DFT results

Calculations on PbFCl-type BaIF with HSE yield a net magnetization of 0.00 Bohr magnetons per atom. Calculations on AlCu₂S₃ (Cc, No. 9) with r²SCAN yield a net magnetization of 0.00 Bohr magnetons per atom. Calculations on orthorhombic PtSi (Pnma) (start: r²SCAN) with G0W0 from r²SCAN yield a G0W0 electron lifetime at 2 eV of 9.0 fs, a G0W0 electron inelastic mean free path at 2 eV of 6.5 nm, an inelastic lifetime τ of 2 eV holes in the G0W0 approximation of 14.3 fs, an inelastic mean free path (IMFP) of 2 eV holes from G₀W₀ of 6.9 nm and a G0W0 electron inelastic mean free path at 5 eV of 2.2 nm. With r²SCAN, with independent particles, we obtain for PtPdBaSb₂ (I4/mmm, No. 139) an optical constant k of the film at 365 nm of 1.94 and a film refractive index at 365 nm of 2.14. Calculations on AgMg₃ (P6₃/mmc, No. 194) with r²SCAN yield a Drude momentum relaxation time of electrons at 300 K in r2SCAN, with any spin-orbit coupling correction included of 20.7 fs, an electrical resistivity due to phonon scattering at 77 K in the Ziman approximation, using r2SCAN with any correction for spin-orbit interaction of 0.72 μΩ-cm, a ħω_p (r2SCAN, incl. any SOC correction) of 7.24 eV, a temperature coefficient of the phonon-limited resistivity at 300 K (r2SCAN, with any spin-orbit correction) of 0.366 % per K, a maximum-to-minimum directional resistivity ratio of 1.13 and a ρ_el-ph (T = 300 K, lowest-resistivity direction) of 4.16 μΩ-cm. With r²SCAN, we obtain for Ga₃Ba₄Si (Pmm2, No. 25) a max. atomic moment of 0.10 μ_B, a magnetic polarization J of 0.00 T, an absolute DOS spin polarization at E_F of 0.00 % and an energy gain of the FM state over the most stable alternative spin configuration of -11 meV per magnetic atom. Calculations on Ru₂CaGe₂ (I4/mmm, No. 139) with anisotropic Eliashberg theory in r²SCAN yield an anisotropic Eliashberg T_c (r2SCAN, with any spin-orbit correction) of 0.0 K. Calculations on stannite-type CdCu₂SiTe₄ with Boltzmann equation in r²SCAN+rVV10 yield a coherence fraction κ_C/(κ_P + κ_C) at 300 K from r2SCAN BTE calculations of 1.95 %, a ratio of largest to smallest principal lattice thermal conductivity at 300 K from the phonon Boltzmann equation at the r²SCAN level of 1.27, a lowest directional κ_L at 300 K (r2SCAN, phonon BTE) of 4.28 W/m·K, a mean phonon Γ/ω (r2SCAN+vdW, 300 K) of 1.6 % and an average lattice thermal conductivity at 300 K from the Boltzmann transport equation with r2SCAN of 5.04 W/m·K. Calculations on Cu2In2TeS3 (C2) with HSE yield a computed bandgap of 1.07 eV. Calculations on VY₃O₆ (R3̄, No. 148) with r²SCAN+U+rVV10 (remark: without scattering by spins) yield a BTE-calculated LTC along the a axis at 300 K using r2SCAN+U of 5.38 W/m·K, a lattice thermal conductivity along the b axis at 300 K (BTE, r2SCAN+U) of 5.38 W/m·K, a κ_ph ∥ c (300 K, BTE, r2SCAN with Hubbard U) of 4.98 W/m·K, a r2SCAN+U BTE mean phonon thermal conductivity at 300 K neglecting phonon-isotope scattering of 5.24 W/m·K and a lattice thermal conductivity along the most conductive direction at 300 K (BTE, r2SCAN+U) of 5.38 W/m·K. With HSE, we obtain for Sn₂P₂S₆ (R3̄, No. 148) a computed minimum vertical gap between the valence and conduction bands of 2.38 eV. Calculations on Al₃CuSc₂ (R3̄m, No. 166) with GGA-PBEsol yield an incompressibility of 99 GPa. Calculations on HfIn₃O₆ (R3̄, No. 148) with anisotropic Eliashberg theory in r²SCAN yield an anisotropic Eliashberg T_c (r2SCAN) of 5.2 K. Calculations on LaVO4 (P21/c) with HSE06+D3 yield a cell volume per atom of 13.5 Å3/atom. In the lab, LaVO4 (P21/c) shows a volume of 13.90 Å³/atom (293 K, diffraction). With Boltzmann equation in PET-MAD, on a structure that the potential relaxed and DFT didn't, we obtain for Ga₂ZnTe₄ (I4̄, No. 82) (temperature: 300) an average phonon thermal conductivity at 300 K from Boltzmann transport with an ML potential of 6.12 W/m·K, a κ_L along the highest-κ_L direction (BTE, MLIP, 300 K) of 6.78 W/m·K, a min. principal κ_L (300 K, BTE, MLIP) of 5.79 W/m·K, a MLIP-based Boltzmann-transport lattice thermal conductivity anisotropy (highest/lowest direction) at 300 K of 1.17, a mean lattice contribution to the thermal conductivity at 300 K with all elements monoisotopic (Boltzmann equation, machine-learnt potential) of 6.29 W/m·K and an average phonon linewidth as a percentage of frequency at 300 K from a BTE calculation with a machine learning potential (MLP) of 0.79 %. Calculations on 3R-ScAgO₂ with Boltzmann equation in r²SCAN yield a coherence fraction κ_C/(κ_P + κ_C) at 300 K from r2SCAN BTE calculations of 0.75 %, a ratio of largest to smallest principal lattice thermal conductivity at 300 K from the phonon Boltzmann equation at the r²SCAN level of 1.36, a lowest directional κ_L at 300 K (r2SCAN, phonon BTE) of 21.19 W/m·K, an average relative linewidth ⟨Γ/ω⟩ at 300 K from the r2SCAN phonon Boltzmann equation of 3.98 %, an average lattice thermal conductivity at 300 K from the Boltzmann transport equation with r2SCAN of 23.77 W/m·K and an isotropically averaged lattice contribution to the thermal conductivity for a crystallite size of 50 nm at 300 K (DFT, r2SCAN) of 12.1 W/m·K.